First-principles data

BaScTi₂O₆ (No. 123), constrained to the BaLaTi₂O₆ lattice; r²SCAN; calculated electronic band gap: 0.00 eV
Ta₄FeCu₃ (No. 47); GGA-PBEsol; formation energy from the elements: 0.12 eV/atom
Zn2Al2Te5 (P-3m1); r2SCAN+D3(BJ); atomic volume: 28.3 Å³ per atom
BaPbSn₂O₆ (No. 25), biaxially strained by -1.5% in the (010) plane; r²SCAN; atomic volume: 13.7 Å³ per atom
Sn3O4 (P21/c), +0.75% uniaxial strain along [001]; LAK; calculated direct gap E_g,dir: 2.474 eV
AuAg₄CuSn₄ (No. 6), biaxially strained by +0.5% in the (100) plane; SevenNet-l3i5 (machine-learned potential); ΔE vs. the undeformed cell: 0.144 meV atom⁻¹; average in-plane stress (tensile positive): 0.213 GPa
La₄GeAsTe₂ (No. 10), biaxially strained by +0.5% in the (010) plane; r²SCAN; atomic volume: 32.6 Å³ per atom
FrK₂AgAu₂As₂ (No. 12); GGA-PBEsol; atomic volume: 28.3 Å³ per atom
Mn2B2Al MAB phase (Cmmm); GGA-PBEsol; atomic volume: 8.8 Å³ per atom; vs experimental value: volume = 9.35 Å³/atom (diffraction)
H₂HgF₄ (No. 12); r2SCAN-L; calculated electronic band gap: 2.97 eV
ordered Hf₂Fe₂CuRhAl₀.₅In₁.₅ (No. 42), biaxially strained by +1% in the (001) plane; HSE12s (remark: doubtful); magnetization M: 0.34 μB per atom
C₃H₅ClN₂O (No. 14); r2SCAN+D3(BJ); atomic volume: 10.2 Å³ per atom; vs experimental value: volume = 10.48 Å³/atom (173 K, diffraction)